DFT results

W2SSe3 (P3m1) by DD-r2SCANH => calculated electronic band gap 1.42 eV
Mo3CAs (Cmcm), biaxial ε∥ = +0.5%, (001) plane by r2SCAN+SOC => volume per atom 13.7 Å³/atom
cubic perovskite BaFeO3, uniaxial [111] strain of +2.4%, laterally clamped by PBEsol => total magnetic moment per atom 0.70 μB/atom [observed: unstrained BaFeO3 (cubic perovskite, Pm-3m): saturation moment per atom 0.7 μB (powder, in a saturating field, magnetisation)]
Ba2Bi2O7 (C2/m), -3.6% biaxial strain in the (010) plane, other dimensions held by r²SCAN (remark: doubtful) => hole conductivity effective mass (directional harmonic mean) 1.888 m_e
Nb5In3 (Cmmm) by rVV10 => D(E) averaged from about 0.2 eV below to about 0.2 eV above EF 0.633 states/eV per atom
Rb2I3BrF2 (I4mm), on the lattice of Cs2I3BrF2 by PBEsol => single-crystal elastic constant C11 7.28 GPa, single-crystal elastic constant C12 7.53 GPa, single-crystal elastic constant C13 2.79 GPa, single-crystal elastic constant C33 50.49 GPa, single-crystal elastic constant C44 -1.67 GPa
ordered Cs0.5Na1.5S (P-4m2) by DD-r2SCANH => calculated electronic band gap 3.59 eV
LiNbPt2 (P4/mmm) by HSE06 => D(E) averaged from about 0.2 eV below to about 0.2 eV above EF 0.415 states/eV per atom, mean Fermi velocity ⟨vF⟩ 8.351 10⁵ m/s
Ti6NiBi2 (P-62m) by BEEF-vdW => D(E) averaged from about 0.2 eV below to about 0.2 eV above EF 0.995 states/eV per atom
Cd3GeO4 (P1) by HSE06 => E_onset (α = 10 μm⁻¹) 3.232 eV, optical reflectance for 589 nm light 15.91 %, refractive index at 589 nm 2.327, 589 nm extinction coefficient 0.001, refractive index at 193 nm 1.503, 193 nm extinction coefficient 0.838
MgZrCo2 (Fm-3m) by r²SCAN => unit-cell parameter a 6.122 Å, mass density 6.755 g/cm^3, average nearest-neighbor distance ⟨dNN⟩ 2.651 Å, minimum first-shell distance around Co 2.651 Å, first-shell Co bond distance (max.) 2.651 Å
GeSb2Te4, sheet, +1% uniaxial strain along a shortest lattice vector by LDA (remark: doubtful: the gap is so narrow that the bands may be inverted) => electron effective mass m* 0.09 m_e
ordered Mg0.5Hg0.5GeP2 (I-4), -2.4% [001] uniaxial strain by TM => hole conductivity effective mass (directional harmonic mean) 0.299 m_e, total energy per atom referenced to zero strain 2.636 meV atom⁻¹, longitudinal stress in uniaxial tension (+) or compression (−) -1.111 GPa
SrPbGe2O6 (Fm-3m) by r²SCAN => Hill-averaged shear modulus GH 127.7 GPa, E_Hill 313.8 GPa, single-crystal elastic constant C11 315.6 GPa, single-crystal elastic constant C12 131.7 GPa, single-crystal elastic constant C44 159.0 GPa
MnFe2Ni (P4/mmm) by PBEsol+SOC (remark: doubtful) => D(E) averaged from about 0.2 eV below to about 0.2 eV above EF 1.087 states/eV per atom, largest local spin magnetic moment μ_spin 1.811 μB, largest single-atom μ_orb (magnitude) 0.044 μB
ScRhSnAl4 (P4/mmm) by LDA => volume per atom 17.2 Å³/atom
NSe2 (Im-3) by CAM-B3LYP => calculated direct gap Eg,dir 3.262 eV
Zr6CAs (R-3) by PBEsol => D(E) averaged from about 0.2 eV below to about 0.2 eV above EF 0.790 states/eV per atom, Hill-averaged shear modulus GH 32.21 GPa, E_Hill 87.75 GPa, single-crystal elastic constant C11 159.0 GPa, single-crystal elastic constant C12 73.77 GPa, single-crystal elastic constant C13 75.65 GPa
Ga5H9 (I4mm), at 0.5 GPa by HSEsol => E_onset (α = 10 μm⁻¹) 3.667 eV, optical reflectance for 589 nm light 14.27 %, refractive index at 589 nm 2.214, 589 nm extinction coefficient 0.000, refractive index at 193 nm 1.936, 193 nm extinction coefficient 1.487
In2Ga4P3Sb3 (P3m1) by LDA => calculated electronic band gap 0.00 eV
CaLaAgSSe2 (Cmcm) by GAM => volume per atom 27.0 Å³/atom
ordered Hf0.25Ti0.75O2 (Immm), -0.8% [100] uniaxial strain by GFN1-xTB (tight binding) => volume per atom 9.7 Å³/atom
CoPt3Al12 (P4/mmm), biaxial ε∥ = -1.5%, (001) plane by r²SCAN => calculated electronic band gap 0.00 eV
Ba3La4O9 (R3) by PBEsol (remark: doubtful) => hole conductivity effective mass (directional harmonic mean) 2.199 m_e